| Crystal | Symmetry | Functional | Result | experiment |
|---|---|---|---|---|
| NaBaP3O9 | P2_12_12_1 | HSEsol | unit-cell parameter a 5.778 Å; lattice parameter b 11.024 Å; lattice constant c 12.249 Å | a = 5.785, b = 11.055, c = 12.278 Å (diffraction, on the paper's own axes) |
| Ag2MoI4O14 | C2/c | DFT (LDA) | unit-cell parameter a 11.947 Å; lattice parameter b 5.513 Å; lattice constant c 17.049 Å; β 98.70 ° | - |
| scheelite-type NaIO4 | - | DFT-r2SCAN | unit-cell parameter a 5.316 Å; lattice constant c 11.837 Å | a = 5.32, c = 11.93 Å (scheelite type) |
| ω-WB2 | - | PBE0 | unit-cell parameter a 3.008 Å; lattice constant c 13.875 Å | a = 2.985, c = 13.878 Å (W2B5 type, arc-melted, X-ray powder diffraction) |
| Na3Sn2ClF6 | R-3c | HSE06+D3 | unit-cell parameter a 5.656 Å; lattice constant c 42.400 Å | a = 5.741, c = 43.503 Å (296 K, X-ray diffraction) |
| pyrochlore La2Zr2O7 | - | DFT-r2SCAN | unit-cell parameter a 10.814 Å | a = 10.786 Å (pyrochlore, single crystal, X-ray diffraction) |
| AlOCl | Pmmn | DFT-PBE | unit-cell parameter a 3.171 Å; lattice constant c 8.910 Å | a = 3.61, b = 3.62, c = 7.67 Å (diffraction, on the paper's own axes) |
| antifluorite Na2Se | Fm-3m | vdW-DF-cx | unit-cell parameter a 6.841 Å | a = 6.823 Å (antifluorite) |